First-principles data

In₂CO (space group P3m1)
functional: SevenNet-0 (machine-learned potential)
isotropic shear modulus μ (Hill approximation): 36.48 GPa
Young's modulus E in the Hill approximation: 98.42 GPa
elastic tensor component C11: 170.4 GPa
elastic tensor component C12: 103.0 GPa
elastic tensor component C13: 73.45 GPa
elastic tensor component C33: 147.3 GPa

BiPTe (space group P3m1)
functional: PBE+D3(BJ)
ρ: 7.578 g/cc
average distance from each atom to its closest neighbor: 2.824 Å
a: 4.081 Å
cell parameter along the c axis: 16.75 Å
average P-site bond length (first coordination sphere): 2.779 Å

SnBiSbSe₄, sheet
functional: PW91
remark: doubtful
ionisation energy: 5.63 eV

VW₃ (space group Cmmm)
functional: PET-OMat-S (machine-learned potential)
remark: without LO-TO splitting
highest phonon wavenumber at q = 0 (without LO–TO splitting): 269 1/cm

Al₂PAs (space group R3m), +1.5% uniaxial strain along [0001]
functional: PBEsol
lowest ω_opt(Γ) (< 0 if imaginary): 87.78 1/cm
direction-averaged optical dielectric constant: 8.940

Li₄Fe₃NiO₈ (space group R3̄m)
functional: LDA
volume per atom: 7.8 Å3/atom

CoCu (space group P6₃/mmc), +1.6% uniaxial strain along [1-100]
functional: PBEsol
electronic density of states near the Fermi level (within about 0.2 eV): 1.058 states/eV per atom
avg. Fermi velocity v_F: 3.071 10⁵ m/s
degree of spin polarisation around E_F: -66.90 %
largest on-site spin moment: 1.531 μB
strain energy: 2.019 meV/atom
uniaxial stress σ (positive in tension): 3.712 GPa

IrTe2 (space group C2/m)
functional: TPSS
theoretical electronic band gap: 0.00 eV
observed: band gap 0 eV (a metal, no gap)

Ge₃Si₅ (space group Cmm2)
functional: GFN1-xTB (tight binding)
volume per atom: 22.8 Å3/atom

Cs₂Li₂TeSe₃ (space group P3m1), at 0.5 GPa
functional: HSE06@PBE
theoretical minimum direct energy gap: 1.712 eV

SmPd₂Ga₂ (space group I4/mmm), -2.4% uniaxial strain along [100]
functional: PBE
electronic density of states near the Fermi level (within about 0.2 eV): 1.958 states/eV per atom
degree of spin polarisation around E_F: 69.98 %
largest on-site spin moment: 5.452 μB
strain energy: 0.934 meV/atom
uniaxial stress σ (positive in tension): -0.613 GPa

SrB₆ (space group Pm3̄m), on the lattice of LaB6
functional: MACE-MPA-0 (machine-learned potential)
isotropic shear modulus μ (Hill approximation): 90.55 GPa
Young's modulus E in the Hill approximation: 228.9 GPa
elastic tensor component C11: 366.0 GPa
elastic tensor component C12: 59.46 GPa
elastic tensor component C44: 62.74 GPa
Poisson's ratio (Voigt–Reuss–Hill average): 0.264